Calculated properties

| Compound | Space group | System | Theory | Remark | Result | experiment |
|---|---|---|---|---|---|---|
| Ba2S3 | I41md | - | HSEsol | - | calculated least direct gap 2.53 eV; calculated band gap with spin-orbit coupling 2.52 eV; density 4.43 g/cm³; energy above competing phases 44 meV/atom | density = 4.13 g/cm³ (single crystal, X-ray density, X-ray diffraction) |
| In2Te5O13 | P-1 | - | HSE06 | - | calculated band gap 4.1 eV | - |
| MgAgAl | #38 | - | r2SCAN | - | volume 18 Å³ per atom | - |
| Sc5GeAs2 | #62 | - | r2SCAN+rVV10 | - | bulk modulus 91 GPa | - |
| Bi2MgMnO6 | P21/c | - | HSE06 | - | calculated least direct gap 2.78 eV | - |
| Zr5Ge4 | P63/mcm | (10-12) surface | r2SCAN | - | surface energy 1.8 J/m² | - |
| NiAs-type titanium monoantimonide | - | - | r2SCAN | - | volume 22 Å³ per atom | volume = 22.91 Å³/atom (diffraction) |
| lithium tetrabromopalladate | #12 | (20-1) surface plane | r2SCAN+rVV10 | - | adsorption energy of CO by the try's functional -0.427 eV; length of the adsorbed CO's bond 1.133 Å | - |
| BiGeTe3 | R-3 | (0001) surface, against: InP | r2SCAN+rVV10 | - | semilocal ionisation energy 5.01 eV; semilocal electron affinity 4.38 eV | - |
| K4ThO4 | C2/m | - | r2SCAN+rVV10 | - | density 4.10 g/cm³; energy above competing phases 32 meV/atom; cohesive energy 4.64 eV/atom | - |
| Hf36CuSn18P17 | P-3m1 | - | PBEsol | - | bulk modulus 122 GPa | - |
| Cs2Ag3Bi2 | #166 | (0001) surface plane, slab: large | RPBE | relaxed again to an a axis 6% longer than its try's | adsorption energy of H by RPBE -0.069 eV | - |